DFT-PBEsol run on Sc₂Ru₂Al (Immm) finished: elastic-constant Debye temperature TD = 317.8 K
DFT-r2SCAN run on Nb₂TiSiC₄ (P3m1), uniaxial strain ε = +2.4% along [112̄0] (remark: without LO-TO splitting) finished: highest optical phonon frequency at Γ = 729 1/cm
OFR2 run on TaNb₃Co₄Ge₄ (P4̄3m) (remark: doubtful) finished: hole eff. mass (directional harmonic avg.) = 1.250 m_0
revTPSS run on PtPd (P6₃/mmc) finished: volume = 14.8 Å^3/atom
DFT-HSE06 run on Rb₂MoOBr₅ (I4mm), lattice fixed to that of Cs₂MoOBr₅ finished: computed band gap Eg = 2.50 eV
DFT-r2SCAN run on Ta₃Mo (Cmcm), lattice fixed to that of V₃Mo finished: electron-phonon resistivity at 300 K = 6.9 uOhm cm
DFT-PBEsol run on Hg₂SeTe (P3m1) finished: volume = 31.6 Å^3/atom
DFT-r2SCAN run on 3R-ScCuO₂, uniaxial strain ε = -1.6% along [11̄00] finished: length of lattice vector c = 17.09 Å, calculated density = 4.630 g/cm3, average nearest-neighbour interatomic distance = 1.892 Å, minimum first-shell distance around O = 1.823 Å, distance from O to its farthest first-shell neighbor = 1.823 Å, strain averaged over the two transverse directions = 0.357 %; vs lab value: unstrained ScCuO2 (delafossite, R-3m): a = 3.22, c = 17.099 Å
HISS run on TlErTe₂ (R3̄m) (remark: not the ground state; doubtful: the run may have ended in a false, metastable or unconverged electronic or spin state) finished: computed band gap Eg = 0.00 eV
SevenNet-l3i5 (machine-learned potential) run on YTiZr (P3m1) finished: stiffness matrix element C44 = 4.84 GPa, ν_VRH = 0.446, polycrystalline P-wave velocity = 3.974 km/s, vt (polycrystal) = 1.239 km/s, elastic-constant Debye temperature TD = 144.8 K
DFT-r2SCAN run on AgAuIn₂ (Amm2), lattice fixed to that of AgZnIn₂ finished: mean density of states in a window of roughly ±0.2 eV centred on EF = 0.330 states/eV per atom, direction-averaged Drude plasma frequency = 8.084 eV, orientation-averaged ρλ product = 9.627 10⁻¹⁶ Ω m²
mBEEF run on rhombohedral Bi (R-3m) finished: mean density of states in a window of roughly ±0.2 eV centred on EF = 0.085 states/eV per atom
DFT (LDA) run on TiRuGe (P6̄m2) finished: mean density of states in a window of roughly ±0.2 eV centred on EF = 0.920 states/eV per atom, avg. Fermi velocity vF = 3.447 10⁵ m/s, direction-averaged Drude plasma frequency = 4.896 eV, in-plane Drude plasma frequency = 4.932 eV, c-axis Drude plasma frequency = 4.824 eV, orientation-averaged ρλ product = 8.563 10⁻¹⁶ Ω m²
DFT (LDA) run on tetragonal KNbO₃, uniaxial strain ε = -3% along [001] (remark: doubtful) finished: volume = 12.2 Å^3/atom; vs lab value: unstrained KNbO3 (P4mm): volume 12.98 Å³/atom (diffraction)
DFT-r2SCAN run on alpha-SnS (Pnma), +1% uniaxial strain along [001] (remark: without LO-TO splitting) finished: highest optical phonon frequency at Γ = 296 1/cm
DFT (LDA) run on BaCuAlSi₂ (I4̄m2), uniaxial strain ε = -0.8% along [001] (remark: without LO-TO splitting) finished: highest optical phonon frequency at Γ = 378 1/cm
AM05 run on anti-CdI2-type Ta₂C (remark: doubtful) finished: avg. Fermi velocity vF = 4.102 10⁵ m/s
DFT-HSE06 run on AgYScAl (F-43m) finished: volume = 22.2 Å^3/atom
PBEsol+DMFT run on La₂Co₂PbSi (P4mm) finished: highest long-lived on-site d-electron moment in the paramagnetic (PM) phase = 0.796 μ_B, largest instantaneous d-shell magnetic moment = 1.567 μ_B, quasiparticle mass renormalization = 2.542
DFT-HSE06 run on Hg₃ZnSeTe₃ (Cm) (remark: doubtful: the gap is so narrow that the bands may be inverted) finished: hole eff. mass (directional harmonic avg.) = 0.060 m_0
DFT-r2SCAN run on Mg₄SiSn (P4/mmm) finished: computed minimum vertical band gap = 0.319 eV
DFT-PBEsol run on Fe₃Sn₂Pb (P6̄m2) finished: formation energy = 0.10 eV atom⁻¹
DFT-PBEsol run on Sr₂PbO₄ (Pbam) finished: computed band gap Eg = 1.50 eV; vs lab value: band gap 1.75 eV (orthorhombic Pbam, powder, 300 K, UV-Vis diffuse reflectance)
GW (G0W0@HSE06) run on Au2BrI (P-421m), -0.5% uniaxial strain along [110] finished: computed minimum vertical band gap = 2.793 eV
WC run on SnSi₂Ge₃ (I4̄m2) finished: formation energy = 0.07 eV atom⁻¹
r2SCAN-L run on ZrTiC2 (P-3m1) finished: volume = 11.6 Å^3/atom
DFT-r2SCAN run on CdNi2Ga (P4/mmm), on the lattice of MgNi2Ga finished: basal-plane resistivity scaling figure of merit (ρ0λ) = 7.184 10⁻¹⁶ Ω m², out-of-plane (c-axis) ρλ product = 8.411 10⁻¹⁶ Ω m²
GAM run on In₂GaAlP₄ (P3m1) finished: lowest optical-branch frequency at the BZ center (negative for an imaginary mode) = 51.76 1/cm
DFT (LDA) run on Li₂O (P4₂/mnm), -1.2% equibiaxial strain in (110) finished: mean electronic dielectric constant ε∞ = 3.030, direction-averaged n(0) = 1.741; vs lab value: unstrained Li2O (Fm-3m): electronic permittivity 2.68 (infrared reflectivity); unstrained Li2O (antifluorite (C1), Fm-3m): refractive index 1.644 (at 589 nm)
M11 run on SrO3 (Aea2), +1.5% shear strain between [100] and [010] finished: computed minimum vertical band gap = 10.21 eV
r2SCAN+rVV10 run on NbCrCo (Imma) finished: mean density of states in a window of roughly ±0.2 eV centred on EF = 1.242 states/eV per atom
PET-MAD-S 1.6 (machine-learned potential) run on MgGa₂SiN₄ (I4̄2m), -3% equibiaxial strain in (001) finished: E_strain = 16.05 meV per atom, avg. in-plane stress (+ = tension) = -8.143 GPa